Computed values

hollandite NaMn₄O₈
functional: r2SCAN+U
calculated electronic band gap: 0.00 eV

silver tetrabromomercurate (Fd3̄m)
functional: HSE
calculated electronic band gap: 1.62 eV

lithium bicarbonate (Cc)
functional: DD-r2SCANH
calculated electronic band gap: 10.59 eV

AcCuP (P6₃/mmc)
functional: r²SCAN
calculated electronic band gap: 0.00 eV

MgTiNi2Sb2 (R3m)
functional: GGA-PBE
calculated electronic band gap: 0.13 eV
measured: MgTiNi2Sb2 (alloy, F-43m): band gap 0.22 eV (thermal activation of electrical conductivity)

Cs₂At₅Cl (P2₁/m)
functional: HSE
calculated electronic band gap: 2.20 eV

Ba₂TeF₂ (I4/mmm)
functional: r2SCANh
calculated electronic band gap: 3.24 eV

Cu2ZnSnS4 (Pc)
functional: HSE
calculated electronic band gap: 1.36 eV

Cs2AgAsSe4 (Fddd)
functional: r2SCAN+rVV10
calculated electronic band gap: 1.03 eV

YNi₂B₂ (C2/c)
functional: r²SCAN
calculated electronic band gap: 0.00 eV

Cu₂AlTe₂I (I4̄m2)
functional: r2SCANh
calculated electronic band gap: 1.78 eV

HfRuOsSi (F4̄3m)
functional: HSE
calculated electronic band gap: 1.26 eV

CeNiOs2B2 (Cmmm)
functional: r²SCAN
calculated electronic band gap: 0.00 eV

CaFe₁₁O₁₆ (P1)
functional: r2SCAN+U
calculated electronic band gap: 0.74 eV

TlOBr (R3̄m)
functional: DD-r2SCANH with spin-orbit coupling
calculated electronic band gap: 1.39 eV

RbMn2AlO6 (C2/m)
functional: HSE
calculated electronic band gap: 4.16 eV

Sr₂SiS₄ (P2₁/m)
functional: an optimally tuned hybrid with spin-orbit coupling
calculated electronic band gap: 4.87 eV
measured: band gap 4.35 eV (monoclinic P21/m, powder, diffuse reflectance)

KBrF2 (P4/mmm)
functional: HSE
calculated electronic band gap: 3.07 eV

LuInO3 (R3c)
functional: HSE
calculated electronic band gap: 4.07 eV

RbTiO2F (P4/mmm)
functional: r2SCAN+rVV10
calculated electronic band gap: 1.24 eV

CaY3Au6 (P4/mmm)
functional: r²SCAN
calculated electronic band gap: 0.00 eV

potassium perbromate (I4₁/a)
functional: HSE
calculated electronic band gap: 5.59 eV

SrCa₄Sb₄ (Cmce)
functional: HSE
calculated electronic band gap: 0.40 eV

KAgCl₃ (P2₁/c)
functional: HSEsol
calculated electronic band gap: 0.00 eV

AgF3 (P6122)
functional: r2SCANh
calculated electronic band gap: 1.93 eV

Rb₂Pd₃Te₄ (R3̄m)
functional: HSE
calculated electronic band gap: 1.06 eV

LiBiTe₂ (R3̄m)
functional: HSE
calculated electronic band gap: 1.58 eV

Li₂SrMgF₆ (P1)
functional: an optimally tuned hybrid with spin-orbit coupling
calculated electronic band gap: 12.63 eV

Lu2Ge2O7 (C2/m)
functional: r²SCAN
calculated electronic band gap: 4.50 eV

RbLiZnS₂ (I4̄m2)
functional: r2SCAN+rVV10
calculated electronic band gap: 3.17 eV

KNaAlF₅ (P4/mmm)
functional: HSE
calculated electronic band gap: 8.57 eV

Sn₂SiS₄ (P2₁/c)
functional: r2SCAN+rVV10
calculated electronic band gap: 2.17 eV
measured: band gap 2.0 eV (monoclinic)